Calculated properties

Compound & Symmetry & Case & experimental value & Functional & V/N [Å^3/atom] \\
\hline
alpha-titanium nitride bromide & Pmmn, orthorhombic & - & volume = 18.26 Å³/atom (diffraction) & DFT-LDA & 17.0 \\
wurtzite magnesium oxide & - & +0.75% biaxial strain in the (0001) plane & unstrained MgO (Fm-3m): volume = 9.34 Å³/atom (diffraction) & PBE+D3 & 12.3 \\
L10 PdPt & - & -0.75% biaxial strain in the (001) plane & - & DFT (PBE) & 15.3 \\
α-cristobalite germanium dioxide & P4₁2₁2, tetragonal & - & GeO2 (P42/mnm): volume = 9.26 Å³/atom (diffraction) & DFT (PBE) & 15.7 \\
Cd₄Pd₃ & C2/m, monoclinic & - & - & PET-OMat-S (machine-learned potential) & 21.2 \\
In₄TeSe₂S & P3m1, trigonal & - & - & PBE+D3(BJ) & 29.9 \\
Ge₅Si & Imm2, orthorhombic & +1% biaxial strain in the (001) plane & - & optB88-vdW & 23.9 \\
Al8Te4Se3S & P3m1 & -1.2% biaxial strain in the (0001) plane & - & PBE+D3(BJ) & 26.4 \\
YTe & P-6m2 & +1.5% biaxial strain in the (0001) plane & unstrained YTe (Fm-3m): volume = 28.57 Å³/atom (diffraction) & DFT (PBE) & 30.0 \\
Al₂CaSrO₆ & P4/mmm, tetragonal & +0.75% uniaxial strain along [001] & - & MACE-MPA-0 (machine-learned potential) & 11.2 \\
alpha-quartz silica & - & - & volume = 12.58 Å³/atom (diffraction) & MACE-MPA-0 (machine-learned potential) & 13.4 \\
Ta₃Sb₂ & R-3m, rhombohedral & - & - & r2SCAN meta-GGA & 21.2 \\